Computed values

compound, space group, case, theory, remark, result, experiment
LiMgNiPb, F-43m, -, r²SCAN, -, DOS within ~0.2 eV of EF 0.328 states/eV per atom; mean Fermi velocity ⟨vF⟩ 7.951 10⁵ m/s; G_Hill 40.03 GPa; Young's modulus (Voigt–Reuss–Hill average) 100.7 GPa; elastic stiffness constant C11 98.52 GPa; elastic stiffness constant C12 54.50 GPa, -
MnSbTi, P4/nmm, -, N12, -, DOS within ~0.2 eV of EF 0.620 states/eV per atom, -
TiAuAl, P63/mmc, "+1.5% biaxial strain in the (10-10) plane, other dimensions held", r²SCAN, -, DOS within ~0.2 eV of EF 0.892 states/eV per atom; strain energy Es 7.038 meV/atom; mean in-plane stress (negative in compression) 4.419 GPa, -
Ge2HfPt2, I4/mmm, -, rVV10, doubtful: it relaxed to a cell whose proportions differ from the given one's by over 8%, DOS within ~0.2 eV of EF 0.443 states/eV per atom, -
Ca2In, Cmcm, -, r²SCAN, doubtful, DOS within ~0.2 eV of EF 0.692 states/eV per atom, -
Y2CoPd3, R-3m, -, LDA, -, DOS within ~0.2 eV of EF 0.942 states/eV per atom; spin polarization near the Fermi level -47.65 %; maximum spin magnetic moment on a single atom 0.922 Bohr magnetons, -
Ni3Sb, P63/mmc, -, mBEEF, -, DOS within ~0.2 eV of EF 0.702 states/eV per atom, -
Ga4ScZr, P6/mmm, -, HSE, -, DOS within ~0.2 eV of EF 0.235 states/eV per atom, -
AsB3InP3, Cm, -1% biaxial strain in the (001) plane, GGA-PBEsol, -, DOS within ~0.2 eV of EF 0.085 states/eV per atom; strain energy Es 2.053 meV/atom; mean in-plane stress (negative in compression) -2.030 GPa, -
wurtzite manganese(II) telluride, P6_3mc, +1% biaxial strain in the (10-10) plane, LDA, not the ground state, DOS within ~0.2 eV of EF 0.761 states/eV per atom; mean Fermi velocity ⟨vF⟩ 1.348 10⁵ m/s; spin polarization near the Fermi level -71.76 %; maximum spin magnetic moment on a single atom 4.184 Bohr magnetons, "unstrained MnTe (NiAs type, P63/mmc): ordered moment 5 μB (for Mn)"
SnTe4Y4, C2/m, -, r²SCAN, -, DOS within ~0.2 eV of EF 0.065 states/eV per atom, -
CuPdSn, P4/nmm, -, SOGGA, -, DOS within ~0.2 eV of EF 0.426 states/eV per atom, -
O2SiV, R-3m, -, r²SCAN, -, DOS within ~0.2 eV of EF 0.626 states/eV per atom; mean Fermi velocity ⟨vF⟩ 3.733 10⁵ m/s, -
3R-tantalum carbosulfide, -, "+3% biaxial strain in the (0001) plane, other dimensions held", HISS, -, DOS within ~0.2 eV of EF 0.227 states/eV per atom, -
NiO2 (nickel dioxide), I4_1/amd, -, HSE, -, DOS within ~0.2 eV of EF 0.106 states/eV per atom, -
TaN, P-62m, -, r²SCAN, -, DOS within ~0.2 eV of EF 0.087 states/eV per atom, -
Co2Mn4PbSi, P-4m2, -, LDA, doubtful, DOS within ~0.2 eV of EF 0.812 states/eV per atom; spin polarization near the Fermi level 40.43 %; maximum spin magnetic moment on a single atom 2.730 Bohr magnetons, -
Mo6Ti, Fmmm, -, GGA-PBEsol, -, DOS within ~0.2 eV of EF 0.707 states/eV per atom; G_Hill 105.0 GPa; Young's modulus (Voigt–Reuss–Hill average) 276.3 GPa; ν (Hill average) 0.316; polycrystalline longitudinal elastic wave velocity vl 6.359 km s⁻¹; aggregate shear-wave velocity VS 3.300 km s⁻¹, -
WV2S2Se4, P3m1, +3% shear strain between [11-20] and [1-100], rev-vdW-DF2, -, DOS within ~0.2 eV of EF 0.321 states/eV per atom; spin polarization near the Fermi level -5.92 %; maximum spin magnetic moment on a single atom 0.804 Bohr magnetons; strain energy Es 3.276 meV/atom; shear stress 1.754 GPa, -
CoRuP2, P21/m, -0.5% uniaxial strain along [010], GGA-PBEsol, -, DOS within ~0.2 eV of EF 0.425 states/eV per atom, -
Heusler Co2GeMn, -, -, MS-PBEl, -, DOS within ~0.2 eV of EF 0.333 states/eV per atom; mean Fermi velocity ⟨vF⟩ 4.894 10⁵ m/s; spin polarization near the Fermi level 97.43 %; maximum spin magnetic moment on a single atom 3.130 Bohr magnetons, "ordered moment 3.61 μB (for Mn, spin moment, neutron scattering)"
Au2GaPdSc4, R-3m, -, LDA, -, DOS within ~0.2 eV of EF 0.748 states/eV per atom, -
Co2MgPb, P4/mmm, -, r²SCAN, -, DOS within ~0.2 eV of EF 0.522 states/eV per atom; mean Fermi velocity ⟨vF⟩ 2.454 10⁵ m/s; G_Hill 64.30 GPa; Young's modulus (Voigt–Reuss–Hill average) 165.4 GPa; elastic stiffness constant C11 211.3 GPa; elastic stiffness constant C12 66.16 GPa, -
PtRhV4, F-43m, +3.6% biaxial strain in the (001) plane, GGA-PBEsol, -, DOS within ~0.2 eV of EF 0.954 states/eV per atom; strain energy Es 28.54 meV/atom; mean in-plane stress (negative in compression) 9.220 GPa, -
CGaHfNb, P-6m2, -, HSEsol, -, DOS within ~0.2 eV of EF 0.234 states/eV per atom, -
PtSe6SnZr, P3m1, +1% biaxial strain in the (0001) plane, rVV10, -, DOS within ~0.2 eV of EF 0.155 states/eV per atom; strain energy Es 1.915 meV/atom; mean in-plane stress (negative in compression) 1.214 GPa, -
CuNiSn, I4mm, at 8 GPa, GGA-PBEsol, -, DOS within ~0.2 eV of EF 0.372 states/eV per atom; mean Fermi velocity ⟨vF⟩ 7.292 10⁵ m/s, -
NbPt6W, P4/mmm, -, r²SCAN, -, DOS within ~0.2 eV of EF 1.442 states/eV per atom, -
In2GeS4, I-4m2, -, r2SCAN+rVV10, -, DOS within ~0.2 eV of EF 0.123 states/eV per atom, -
L12 Fe3Ga, Pm-3m, +2% uniaxial strain along [110], GGA-PBEsol, -, DOS within ~0.2 eV of EF 0.464 states/eV per atom; mean Fermi velocity ⟨vF⟩ 2.887 10⁵ m/s; spin polarization near the Fermi level -27.97 %; maximum spin magnetic moment on a single atom 2.411 Bohr magnetons; strain energy Es 1.618 meV/atom; uniaxial normal stress (compression negative) 2.235 GPa, unstrained Fe3Ga (Fm-3m): ordered moment 2.5 μB (for Fe)
ZrNb2Pt, Ama2, at 1.5 GPa, r²SCAN, -, DOS within ~0.2 eV of EF 0.603 states/eV per atom, -
WC-type tungsten mononitride, -, +2.25% shear strain between [0001] and [1-100], WC, -, DOS within ~0.2 eV of EF 0.514 states/eV per atom; mean Fermi velocity ⟨vF⟩ 7.002 10⁵ m/s, -